Simulation summary

Y3NiAlS7 (P63) by DFT-r2SCAN => volume 20 Å³/atom
TiZr3N4 (R-3m, #166) by DFT-PBEsol => volume 11 Å³/atom
Zn2HgCaS4 (I-42m, #121) by DFT-r2SCAN => volume 24 Å³/atom
NbErSi (I4/mmm, #139) by DFT-r2SCAN => volume 20 Å³/atom
YAsO (P4/nmm) by r2SCAN+rVV10 => volume 16 Å³/atom
Ni7PdSi8 (P-1) by DFT-r2SCAN => volume 12 Å³/atom
MnAl2O4 spinel (Fd-3m) by SCAN => volume 10 Å³/atom
delafossite CuGaO2 (R-3m) by r2SCAN+rVV10 => volume 11 Å³/atom; vs measured: volume = 11.32 Å³/atom (diffraction)
SnGeO4 (P-421m, #113) by DFT-r2SCAN => volume 11 Å³/atom
NaSbTeO6 (P-31c, #163) by DFT-r2SCAN => volume 13 Å³/atom
Au4In3Sn2Sb (P3m1) by r2SCAN+rVV10 => volume 23 Å³/atom
wurtzite lanthanum nitride by r2SCAN+rVV10 => volume 22 Å³/atom; vs measured: LaN (Fm-3m): volume = 18.30 Å³/atom (diffraction)